Simulation summary

Compound	Space group	Case	experiment	Theory	Result
sillimanite (Al2SiO5)	-	O-site N (N_{O}) (next to 1 Si), 1 of 20 replaced	undoped Al2SiO5 (Pnma): band gap 9.1 eV (single crystal, XPS valence edge plus core-level electron energy loss onset)	HSE06	calculated width of the largest electronic gap close to EF 3.355 eV; calculated HOMO-LUMO gap 3.345 eV; total spin magnetic moment of the cell 1 Bohr magnetons; maximum local spin moment 0.575 Bohr magnetons
HfZrS4	#164	S-site Se (Se_{S}) (next to 3 Hf), 1 of 16 replaced	-	r²SCAN+D3(BJ)	calculated width of the largest electronic gap close to EF 1.150 eV; calculated HOMO-LUMO gap 1.150 eV
BaSr3F8	#166	-	-	HSE06	calculated width of the largest electronic gap close to EF 8.949 eV; calculated HOMO-LUMO gap 8.949 eV
double perovskite Ba2ScNbO6	Fm-3m	-	-	LDA	calculated width of the largest electronic gap close to EF 2.711 eV; calculated HOMO-LUMO gap 2.711 eV